First-principles data

## Cs$_6$CoZnCl$_{10}$ in I$\bar{4}$2m, under an applied pressure of 3 GPa
PBEsol results
mean atomic volume: 28.6 Å³ per atom

## SnBi$_2$Se$_4$ in F222
PBEsol results
mean atomic volume: 28.5 Å³ per atom

## PbHgSSe in R3m
LDA results
mean atomic volume: 23.3 Å³ per atom

## TiSSe in P6$_3$mc
PBE+D3(BJ) results
mean atomic volume: 19.7 Å³ per atom

## Na2La2Hf3O10 in I4/mmm, at 2 GPa
PBEsol results
mean atomic volume: 13.9 Å³ per atom

## MnCo$_4$Ni$_3$ in P$\bar{4}$m2, -1% strain applied along the [001] axis
SevenNet-l3i5 (machine-learned potential) results
mean atomic volume: 11.1 Å³ per atom

## BaSrNI in R3m
PBEsol results
mean atomic volume: 28.5 Å³ per atom

## ZrNbO$_4$ in R$\bar{3}$m, -2.25% strain applied along the [11$\bar{2}$0] axis
PET-OMat-S (machine-learned potential) results
mean atomic volume: 10.9 Å³ per atom

## Co$_2$NiAs in I$\bar{4}$
PBE results
mean atomic volume: 12.0 Å³ per atom

## Tl$_4$PbTe$_3$ in I4/mcm, under biaxial strain of +2.25% in the (001) plane
PBEsol results
mean atomic volume: 31.8 Å³ per atom
observed: unstrained Tl4PbTe3 (I4/mcm): volume 31.96 Å³/atom (diffraction)

## Pb2ScTaO6 in P4/mmm
PBEsol results
mean atomic volume: 13.3 Å³ per atom

## HfWO5 in Pmn21
MACE-MPA-0 (machine-learned potential) results
mean atomic volume: 14.7 Å³ per atom